Simulation summary

When TiBiTe2 (P-6m2, No. 187) is calculated with TM, the ΔEf is -0.5 eV/atom. We ran OFR2 on MgSn2As2 (C2/m, No. 12) and found that its mean density of states in a window of roughly ±0.4 eV centred on EF is 0.264 states/eV per atom. When Na2BaSiSe4 (I-42m) is calculated with vdW-DF-C09 (remark: doubtful), the conduction-band effective mass is 0.43 m_e. When MgZn5Te6 (P3m1, No. 156) (-1.6% biaxial strain parallel to (10-10)) is calculated with GW (G0W0 from PBEsol), the calculated E_gap is 2.2 eV. When Cd5HgZn2Se8 (P3m1) is calculated with PBEsol+D3(BJ) (remark: doubtful: the gap is so narrow that the bands may be crossed or inverted), the calculated E_gap is 0.1 eV. We ran r²SCAN on ordered In0.5Ga0.5N (Cm, No. 8) and found that its average distance from the N site to its 4 nearest neighbors is 2.059 Å. We ran PBE0@PBE on CaZnO2 (P4/mmm, No. 123) and found that its calculated E_gap is 3.1 eV. When Mg5ZnO6 (P-3m1) (+2.25% biaxial strain in the (0001) plane) is calculated with r²SCAN, the lattice thermal conductivity at 300 K, averaged over x, y and z is 11.09 W m-1 K-1, the phonon thermal conductivity κph in the plane normal to c at 300 K is 13.09 W m-1 K-1, the lattice thermal conductivity κL along c at 300 K is 7.085 W m-1 K-1 and the isotopically pure lattice thermal conductivity κ_pure at 300 K, averaged over x, y and z is 11.51 W m-1 K-1. We ran r²SCAN on ZrCo4Sn (F-43m, No. 216) and found that its magnetization M is 1.0 μB per atom. When SnVS4 (R3m, No. 160) (same cell size and shape as SnMoS4) is calculated with optB88-vdW, the mean density of states in a window of roughly ±0.2 eV centred on EF is 0.391 states/eV per atom, the spin polarisation of the electronic states near the Fermi level is -37.40 % and the largest single-site spin moment (m_max) is 0.982 μ_B. In experiments on Ga1.5Al0.5O3 (alloy, monoclinic beta, C2/m), the band gap is 5.15 eV (film, XPS energy loss onset). When ordered Ga1.5Al0.5O3 (R-3, No. 148) is calculated with GGA-PBEsol, the calculated E_gap is 3.0 eV. In the lab, K2SrTa2O7 (I4/mmm) shows an optical gap of 3.8 eV (roughly, at an unstated temperature, by diffuse reflectance, on a powder). When Ruddlesden–Popper K2SrTa2O7 (at 3 GPa) is calculated with r²SCAN+SOC, the calculated E_gap is 2.6 eV.